UHg2 (P6/mmm); HSEsol; computed E_gap 0.0 eV
tetragonal BiAu2BaSb (P4/nmm, No. 129); HSE06; density of electronic states g(E) within roughly 0.2 eV on either side of the Fermi level 0.342 states/eV per atom
hexagonal W4C3Si (P6_3/mmc, No. 194); MS2; density of electronic states g(E) within roughly 0.4 eV on either side of the Fermi level 0.576 states/eV per atom
tetragonal Zn2Ru2YC (P4/mmm, No. 123), Cl substituting for C, 1 out of 4; HSE06; density of electronic states g(E) within roughly 0.4 eV on either side of the Fermi level 0.295 states/eV per atom
BaCrSeO6 (C2), neutral Ba interstitial, 27-atom cell; LDA; net spin magnetization integrated over the cell 7.929 Bohr magnetons; maximum atom-resolved spin moment 2.456 Bohr magnetons
Sc3CoIn2 (P4/mmm), (110) surface, 9.0 Å film; r2SCAN; magnetic moment per atom 0.0 μB/atom
orthorhombic Fe3Mn5 (Cmmm, No. 65), neutral missing Fe atom (next to 4 Fe and 8 Mn), 32-atom simulation cell, Mn-rich chemical potentials; PBEsol (remark: doubtful: the cells may be in different spin or electronic states, so their differences needn't come from the stated change); E_form 2.4 eV
MgAg2Cu (Fm-3m), (110) surface, 6.7 Å film; EAM (force field); surface energy 0.8 J/m²
orthorhombic diantimony tritelluride (Sb2Te3) (Fdd2, No. 43); PET-MAD-S 1.6 (machine-learned potential); volume per atom 34 Å³ per atom [expt.: Sb2Te3 (R-3m): volume 31.97 Å³/atom (302 K, diffraction)]
orthorhombic GaZn3La2Ge4 (C222, No. 21), Ba substituting for La, 1 out of 6; MACE-MPA-0 (machine-learned potential); substitution energy 0.3 eV
BaCo2F6 (P-31m), Fe substituting for Co, 1 in 6; r2SCAN (remark: doubtful); a 5.399 angstrom; cell length c 5.585 angstrom; average distance from the dopant site to its 6 nearest neighbors 2.051 angstrom
HfNi2Ru4Zn (Amm2); r2SCAN; density of electronic states g(E) within roughly 0.4 eV on either side of the Fermi level 0.906 states/eV per atom; Voigt–Reuss–Hill shear modulus 75.87 GPa; Hill Young's modulus EH 204.1 GPa; HfNi6Zn–HfRu6Zn mixing energy (P-6m2 endmembers as reference) -1.003 meV atom⁻¹; polycrystalline Poisson's ratio ν (Hill average) 0.345; polycrystalline longitudinal sound velocity 5.251 km s⁻¹
orthorhombic CoMoNbTi(100) (Imm2, No. 44), film 9.6 angstroms in thickness; HSE06; density of electronic states g(E) within roughly 0.2 eV on either side of the Fermi level 0.628 states/eV per atom
monoclinic SnSi6 (C2/m, No. 12), neutral interstitial Li atom, 42-atom simulation cell, Sn-rich chemical potentials; r2SCAN; E_form 0.2 eV
tetragonal GaPt2YGe(100) (P4/nmm, No. 129), film 4.1 angstroms in thickness; HISS; computed E_gap 0.0 eV
monoclinic Bi5SbS3Te6 (Cm, No. 8), isolated sheet, 1 monolayer; r2SCAN+D3(BJ)+SOC; orientationally averaged effective hole mass (harmonic average) 0.588 mₑ
tetragonal AgNi2La2(101) (P4/mbm, No. 127), film 6.8 angstroms in thickness; HSE06; density of electronic states g(E) within roughly 0.2 eV on either side of the Fermi level 0.575 states/eV per atom
Sc2TaNbO8 (Cm); r2SCAN; ρ 4.944 g/cc; ⟨dNN⟩ 1.935 angstrom; a 12.91 angstrom; lattice parameter b 3.907 angstrom; cell length c 6.855 angstrom; cell angle beta (conventional cell) 107.1 °
monoclinic Hf4O3N2 (C2/m, No. 12); MACE-MPA-0 (machine-learned potential); bulk modulus K 116 GPa
rhombohedral ordered InTe0.5Se0.5 (R-3m, No. 166); PET-MAD-S 1.6 (machine-learned potential) (remark: without LO-TO splitting); maximum zone-center phonon frequency (no LO-TO splitting) 128 cm⁻¹
orthorhombic Pt6Co5W(010) (Cmmm, No. 65), film 11.3 angstroms in thickness; PBEsol; density of electronic states g(E) within roughly 0.2 eV on either side of the Fermi level 1.201 states/eV per atom; near-EF spin polarization -61.62 %; maximum atom-resolved spin moment 1.884 Bohr magnetons
tetragonal Pt3V2 (I4/mmm, No. 139), Pd substituting for Pt (next to 8 Pt and 4 V), 1 out of 15; r2SCAN; density of electronic states g(E) within roughly 0.4 eV on either side of the Fermi level 0.760 states/eV per atom
rhombohedral copper indium ditelluride (CuInTe2) (R3m, No. 160), neutral Te antisite on the In site, 28-atom simulation cell, with respect to the elemental phases; r2SCAN; E_form 1.9 eV
Cu3Au-type Ni3Pt; LDA; density of electronic states g(E) within roughly 0.4 eV on either side of the Fermi level 1.587 states/eV per atom; near-EF spin polarization -49.16 %; maximum atom-resolved spin moment 0.677 Bohr magnetons